* Zn3CuS4 [P-43m], +3% uniaxial strain along [111]: r²SCAN computed band gap 0.00 eV
* α-tantalum metal: LDA computed band gap 0.00 eV [experimental value: band gap 0 eV (a metal, no gap)]
* rhombohedral tungsten disulphide, +1.5% strain applied along the [1-100] axis: HSE06+D3 computed band gap 1.66 eV [experimental value: unstrained WS2 (3R, R3m): optical gap 2.07 eV]
* Sr<sub>4</sub>PdCuZn<sub>2</sub> [P-6m2, No. 187], in the Ba<sub>4</sub>PdCuZn<sub>2</sub> lattice: HSE06+D3(BJ) computed band gap 0.00 eV